First-principles data

Task: estimate the DFT (PBEsol) result for Cl substituting for O (site 3 of 6) in Zn3InAlO6 (R3m) (16.7% Cl).
Answer: lattice constant a 3.256 Å, lattice constant c 46.69 Å, mean distance from the doped site to its 4 nearest neighbours 2.593 Å and change in volume per atom 13.06 %

Q: What does LAK give for Sn incorporated on the Si sublattice (site 2 of 2) in TaTi₃Si₄ (Pmmm) (6.25% Sn)?
A: The density of states within about 0.4 eV of the Fermi level is 0.530 states/eV per atom.

Q: What does DFT (PBE) give for a (001) slab of low-temperature covellite (CuS) (13.7 Å film)?
A: The density of states within about 0.2 eV of the Fermi level is 0.232 states/eV per atom.

Q: What does DFT (r2SCAN) give for ScSn₃ (0001) (P6₃/mmc) (8.4 Å film)?
A: The surface energy is 0.37 J/m2.

Q: What does DFT (r2SCAN) give for MgSc₂Ga₂ (P4/mbm) (remark: doubtful)?
A: The density of states within about 0.2 eV of the Fermi level is 0.610 states/eV per atom.

Q: What does DFT (PBE) give for the (010) surface of HfZrCN (P21/m) (6.5 Å film)?
A: The density of states within about 0.2 eV of the Fermi level is 0.469 states/eV per atom.

Task: estimate the DFT-LDA result for ZrTe2 (P-3m1).
Answer: density of states within about 0.4 eV of the Fermi level 0.334 states/eV per atom

Task: estimate the DFT (r2SCAN) result for an ultrathin sheet of AsSbBr₃I₃.
Answer: lattice constant a 7.464 Å, lattice constant b 7.462 Å, mean distance to the nearest neighbour 2.595 Å, height between the outermost atoms 3.482 Å and mean distance from Br to its nearest neighbour 2.406 Å

Q: What does vdW-DF2 give for a (001) film of TiC (about 11 Å thick, with Nb for the outermost Ti)?
A: The density of states within about 0.2 eV of the Fermi level is 0.244 states/eV per atom.

Task: estimate the PET-OMat-S (machine-learned potential) result for CoNiGeSi (P21) (remark: without LO-TO splitting).
Answer: highest zone-center phonon 369 cm-1

Task: estimate the PBE+D3(BJ) result for a neutral S vacancy (next to 3 Mo) in WMoS2Se2 (P3m1) (24-atom cell).
Answer: mean outward shift of the defect site's first shell of neighbours -0.031 Å and largest shift of a host atom 0.043 Å

Q: What does DFT (r2SCAN) give for Y incorporated on the Ba sublattice in Ba₂NbRuO₆ (Fm3̄m) (1 in 8)?
A: The net spin moment of the cell is 2.999 μB and the largest spin moment on one atom is 0.536 μB.

Task: estimate the revPBE result for VMoCoNi₃ (C2).
Answer: formation energy -0.11 eV/atom

Q: What does DFT (PBE) give for a neutral In-on-As antisite in In₂NAs (R3m) (28-atom cell)?
A: The mean outward shift of the defect site's first shell of neighbours is -0.275 Å and the largest shift of a host atom is 0.884 Å.

Q: What does PET-MAD-S 1.6+D3(BJ) (machine-learned potential) give for 6R-PbI₂ (R3̄m)?
A: The volume is 42.6 Å³/atom.
In the lab, PbI2 (R-3m) shows a volume of 41.84 Å³/atom (diffraction).

Task: estimate the DFT (r2SCAN) result for the (110) surface of BaWO4 (I41/amd) (8.5 Å film).
Answer: mean distance to the nearest neighbour 1.935 Å, distance between the film's outermost nuclei 7.665 Å and shortest distance between two atoms 1.777 Å

Q: What does DFT (PBEsol) give for Pd substituting for Pt (next to 4 Ge, 4 Pt and 2 Si) in Pt3NiSiGe3 (Pm) (16.7% Pd)?
A: The lattice constant a is 5.547 Å, the lattice constant b is 3.611 Å, the lattice constant c is 6.027 Å, the mean distance from the doped site to its 10 nearest neighbours is 2.700 Å and the change in volume per atom is -0.289 %.

Q: What does PBEsol+D3 give for Ga₂Al₃AsSb₄ (R3m)?
A: The electron effective mass is 0.10 m_e.

Q: What does DFT (r2SCAN) give for HfWCN (P31m)?
A: The density of states within about 0.4 eV of the Fermi level is 0.386 states/eV per atom and the energy of mixing from HfWN2 and HfWC2 in the P-6m2 structure is -71.10 meV/atom.

Q: What does HSE06@PBE give for LiAgF₂ (110) (I4̄2d) (7.3 Å film)?
A: The ionization potential is 7.78 eV.

Task: estimate the rev-vdW-DF2 result for D019 WIr₃ (0001) (P6₃/mmc) (11.0 Å film).
Answer: density of states within about 0.2 eV of the Fermi level 0.672 states/eV per atom

Q: What does optB86b-vdW give for a neutral missing Ge atom in ordered Ge₁.₅Si₁.₅N₄ (R3) (28-atom cell)?
A: The net spin moment of the cell is 4 μB and the largest spin moment on one atom is 0.502 μB.

Task: estimate the DFT (PBE) result for a neutral missing Ni atom in LaNi₂P₂ (I4/mmm) (25-atom cell).
Answer: density of states within about 0.4 eV of the Fermi level 0.461 states/eV per atom

Task: estimate the SCAN result for a neutral Te vacancy (site 6 of 6) in a sheet of BiSb3Te6 (20-atom cell, from the pure elements) (remark: doubtful: it includes the strain energy of another functional's geometry).
Answer: formation energy 1.32 eV